Calculated properties

Ag2CuAl6 [Immm]
functional: MACE-MPA-0 (machine-learned potential)
minimum optical phonon frequency ω_min at the Γ point (imaginary modes negative): 78.32 cm-1

C12H12Cl4CuN2 [P-1]
functional: DFT (r2SCAN)
highest spin magnetic moment among all atomic sites: 0.553 Bohr magnetons

TiTa2GeC4 [R3m]
functional: DFT-PBEsol
electronic density of states near the Fermi level (within about 0.2 eV): 0.175 states/eV per atom

Ir3Co [I4/mmm], under uniaxial strain of +2% in the [001] direction
functional: DFT (r2SCAN)
remark: doubtful
average volume per atom: 13.6 A^3/atom

La2LuAg [I4/mmm]
functional: OFR2
electronic density of states near the Fermi level (within about 0.2 eV): 1.109 states/eV per atom

Pt2NiAgCu8 [P2/m]
functional: EAM (force field)
minimum optical phonon frequency ω_min at the Γ point (imaginary modes negative): 54.97 cm-1

FeSi-type ruthenium monosilicide, -0.75% (111) biaxial strain
functional: hybrid DFT (HSE06)
calculated lowest direct bandgap: 0.873 eV
observed: unstrained RuSi (P213): band gap 0.31 eV (activated resistivity)

NiCo2HfO6 [R3], +2.4% biaxial strain in the (0001) plane
functional: HISS
net spin moment: 0.20 μ_B/atom